According to SevenNet-0+D3(BJ) (machine-learned potential), the (11-20) surface of CaIn2P2 in P63/mmc (6.0 Å film) has a specific surface energy of 0.92 J m⁻².
At the rSCAN level, a sheet of Cr2Si2TeS5 (remark: not the ground state; doubtful: the k-points may have missed a band edge, or a crossing of bands) shows a conduction band minimum below the vacuum level of 4.40 eV.
According to DFT-PBE, Ga$_5$AlSb$_5$P in Cm has an E$_{form}$ of -0.18 eV atom⁻¹.
According to RPBE, GaAl$_6$As$_7$ in Cm has a calculated widest band gap in the vicinity of the Fermi level of 1.323 eV and a calculated highest occupied to lowest unoccupied eigenvalue gap of 1.323 eV.
At the r²SCAN+D3(BJ) level, a sheet of beta-GaS in P63/mmc (1 layer) shows an ionization energy of 6.47 eV. In experiments on GaS (P63/mmc), the ionisation energy is 6.5 eV (ultraviolet photoemission in ultrahigh vacuum).
According to DFT-r2SCAN, a neutral Zn antisite on the N site (site 5 of 6) in ZnAl$_6$SiN$_8$ in Pm (calculated in a cell of 32 atoms) has a total spin moment m$_s$ of the cell of 1 μ_B and a highest spin moment of any atom of 0.070 μ_B.
At the DFT (LDA) level, the (11$\bar{2}$0) TiMoN$_2$ surface in P$\bar{6}$m2 (8.5 Å thick layer) (remark: doubtful: it includes the strain energy of another functional's geometry) shows a specific surface energy of 3.24 J m⁻².
At the DFT-PBEsol level, N replacing O (6-fold site) in hexagonal La$_2$O$_3$ in P$\bar{3}$m1 (+1.5% biaxial strain in the (0001) plane, 1/18 doping) (remark: doubtful) shows a highest spin moment of any atom of 0.277 μ_B.
At the DFT-PBEsol level, the (11-20) surface of HfSiC2 in R3m (9.8 Å film) shows a conduction band minimum below the vacuum level of 3.00 eV.
According to PBE+D3(BJ), Zn replacing Au in P-AuBr (site fraction 1/16) (remark: doubtful) has a total spin moment m$_s$ of the cell of 1.002 μ_B.
According to PW91, LuNi$_2$B$_2$C in I4/mmm (remark: doubtful: it includes the strain energy of another functional's geometry) has an E$_{form}$ of -0.52 eV atom⁻¹.
According to DFT-PBEsol, Si$_4$Ge$_3$C in P$\bar{4}$3m has a ρ of 3.929 g cm⁻³, an average nearest-neighbor distance of 2.148 Å, a lattice parameter a of 5.249 Å, an avg. distance from C to its 4 NNs of 2.013 Å and an avg. distance from Ge to its 4 NNs of 2.372 Å.
At the DFT-PBE level, the (11$\bar{2}$0) FeNi surface in P$\bar{6}$m2 (7.6 Å thick layer) shows an average nearest-neighbor distance of 2.444 Å, a height difference between the highest and lowest nuclei in the film of 6.180 Å and a smallest interatomic separation of 2.440 Å.
According to DFT-PBE, CoNi$_2$S$_4$ in I4$_1$/amd has a lattice parameter a of 6.643 Å and a lattice constant c of 9.376 Å.
At the DFT-PBE level, a (010) film of NiSi (about 8 Å thick, with Pd for the outermost Ni) shows a DOS within ~0.2 eV of E$_F$ of 0.244 states/eV per atom.
According to HSE06@PBE, InGaAl2O6 in R3 has a calculated band gap of 4.48 eV.